| Formula | Space group | Case | Theory | V/N [Å^3/atom] | experimental value |
|---|---|---|---|---|---|
| ilmenite-type ZnSnO3 | R-3 | +1.2% uniaxial strain along [0001] | WC | 11.7 | - |
| Be2Hg2ZnS5 | I-4m2 | - | DFT-r2SCAN | 19.6 | - |
| tetragonal platinum(II) sulfide | - | -0.8% biaxial strain in the (110) plane | SCAN+rVV10 | 18.0 | unstrained PtS (P42/mmc): volume 18.36 Å³/atom (diffraction) |
| tetragonal Ga$_{2}$CuLiSe$_{4}$ | I$\bar{4}$, #82 | - | DFT-HSE06 | 22.7 | - |
| rhombohedral HfMnF$_{6}$ | R$\bar{3}$, #148 | - | DFT-HSE06 | 17.5 | - |
| monoclinic SnInAg$_{10}$ | C2/m, #12 | -3% biaxial strain in the (001) plane | DFT-r2SCAN | 17.9 | - |
| rhombohedral WYN$_{3}$ | R3c, #161 | at 5 GPa | PET-OMat-S+D3(BJ) (machine-learned potential) | 11.8 | - |
| CoSi | R-3m | - | HSE12s | 11.8 | - |
| Cu7Si | Fm-3m | - | GFN1-xTB (tight binding) | 13.9 | - |
| tetragonal ScFe$_{2}$MoN | P4/mmm, #123 | - | PET-OMat-S (machine-learned potential) | 12.6 | - |
| rhombohedral Al$_{3}$Ga$_{4}$PAs$_{6}$ | R3m, #160 | - | GFN1-xTB (tight binding) | 22.8 | - |
| rhombohedral Ag$_{3}$LiNa$_{2}$C$_{6}$ | R32, #155 | - | r2SCAN+D3(BJ)-ATM+SOC | 19.2 | - |